Simulation summary

1. (11-20) CNTaTi surface [No. 160], 4.6 Å film: DFT-PBEsol (remark: doubtful) DOS near EF (about ±0.2 eV) 0.472 states/eV per atom
2. NbO [No. 221], neutral vacant O site, 24-atom cell: DFT-r2SCAN DOS near EF (about ±0.4 eV) 0.379 states/eV per atom
3. I2Li4O [No. 139], 2D sheet, 3 layers: PBE+D3(BJ) E_vac − E_CBM 1.66 eV
4. NiPtGeSi [Pmn21]: MACE-MPA-0 (machine-learned potential) mean atomic volume 14.6 Å^3/atom
5. (100) HfS4Sn surface [No. 4], 6.2 Å film: RPBE ionisation energy 6.51 eV
6. CGa2S [No. 160], neutral vacant Ga site (3-fold site), 28-atom cell: HSE06@PBE computed energy gap between occupied and unoccupied states 1.300 eV, total magnetic moment per cell 3 μ_B, maximum atom-resolved spin moment 0.249 μ_B
7. AsBrTa [No. 160], 2D sheet, 4 layers: DFT (LDA) (remark: doubtful) vacuum work function 3.91 eV
8. Li2TaNbO6 [R-3]: DFT-PBE lattice parameter a 5.210 angstrom, unit cell dimension c 13.85 angstrom, D_calc 5.870 g cm⁻³, average nearest-neighbour interatomic distance 1.998 angstrom, shortest interatomic distance 1.995 angstrom
9. FeSi-type RuSi [P213], (001) surface, 9.5 Å film: DFT-HSE06 vacuum work function 4.82 eV
10. Al2InO6Sc [No. 146], Ti substitutional on Al (site 1 of 2), 1 in 8: DFT-r2SCAN (remark: doubtful) total magnetic moment per cell 1 μ_B
11. CGe2Si3 [No. 156], neutral C self-interstitial, 24-atom cell: DFT-PBE DOS near EF (about ±0.4 eV) 0.248 states/eV per atom
12. As3Ca2Cs4Rb [No. 139]: AM05 electron effective mass m* 0.20 m0
13. (11-20) ordered Ga0.2Al0.8As0.6Sb0.4 surface [No. 160], 4.2 Å film: DFT-PBEsol ionisation energy 5.38 eV
14. Si2TaTi, (100)-cut slab, about 10 Å thick (on the ordered crystal's own axes), with Nb for the outermost Ti: DFT-PBE vacuum work function 4.17 eV
15. Pd3Pt2Si8Ti3 [No. 6]: optB86b-vdW DOS near EF (about ±0.4 eV) 0.472 states/eV per atom
16. (110) TeZn surface, 4.4 Å film: DFT-PBE average nearest-neighbour interatomic distance 2.589 angstrom, vertical distance between the film's topmost and bottommost nuclei 2.631 angstrom, shortest interatomic distance 2.589 angstrom
17. orthorhombic MgSiN2 [Pna21], Ag substituting for Mg, 1 in 8: DFT-PBEsol energy of substitution 4.69 eV
18. Al3GaIn2Sb6 [No. 8], Te substitutional on Sb (site 3 of 6), 16.7% Te: DFT-r2SCAN lattice parameter a 14.98 angstrom, cell parameter along the b axis 4.470 angstrom, unit cell dimension c 12.75 angstrom, mean dopant–neighbour distance over the 4 closest atoms 2.863 angstrom, per-atom volume change ΔV/V0 2.351 %
19. sanmartinite (O4WZn): DFT-PBE mean atomic volume 11.4 Å^3/atom; vs experimental value: volume = 11.03 Å³/atom (diffraction)
20. ordered Ge0.75Sn0.25 [No. 156]: PET-OMat-S (machine-learned potential) formation enthalpy 0.05 eV atom⁻¹
21. (10-10) As2S6TiTl2 surface [No. 147], 5.7 Å film: DFT-r2SCAN (remark: doubtful: it includes the strain energy of another functional's geometry) γ_surf 0.31 J/m²
22. As2Cl2VZr [No. 6]: PBE+D3(BJ) average interlayer distance d 6.019 angstrom
23. (110) MoNTi surface [No. 74], 7.4 Å film: DFT-PBEsol DOS near EF (about ±0.2 eV) 0.676 states/eV per atom
24. willemite-II Si3N4 [I-43d], C substituting for N, 1 in 16: RPBE total magnetic moment per cell 1 μ_B, maximum atom-resolved spin moment 0.641 μ_B
25. ordered Sn0.5Ge0.5, (100)-cut slab, about 11 Å thick, with Si for the outermost Sn: DFT-PBEsol average nearest-neighbour interatomic distance 2.653 angstrom, geometric thickness (center to center of the outermost atoms) 7.739 angstrom, distance from a substituted site to the nearest host atom in the film 2.459 angstrom
26. (100) AlNaSi surface [No. 129], 10.2 Å film: DFT (LDA) DOS near EF (about ±0.2 eV) 0.170 states/eV per atom
27. ordered GaTe0.5Se0.5, 2D sheet: HSEsol (remark: doubtful) E_vac − E_CBM 3.68 eV
28. NiAs-type PtSn [No. 194], Au substitutional on Pt, 1 in 16: DFT-PBEsol lattice parameter a 4.142 angstrom, unit cell dimension c 5.432 angstrom, mean dopant–neighbour distance over the 8 closest atoms 2.788 angstrom, per-atom volume change ΔV/V0 0.728 %
29. (110) In2N5Sc2Y surface [No. 107], 7.0 Å film: PET-OMat-S (machine-learned potential) γ_surf 0.83 J/m²
30. ordered In0.6Ga0.2Al0.2As [No. 8], neutral vacant As site (next to 1 Al and 3 In), 30-atom cell: DFT (LDA) (remark: doubtful) total magnetic moment per cell 0.000 μ_B, maximum atom-resolved spin moment 0.000 μ_B
31. (001) GeSiTi surface [No. 15], 10.9 Å film: DFT-r2SCAN (remark: doubtful: it includes the strain energy of another functional's geometry) γ_surf 1.82 J/m²
32. Ag2Co9Cu [No. 6]: DFT-PBEsol formation enthalpy 0.21 eV atom⁻¹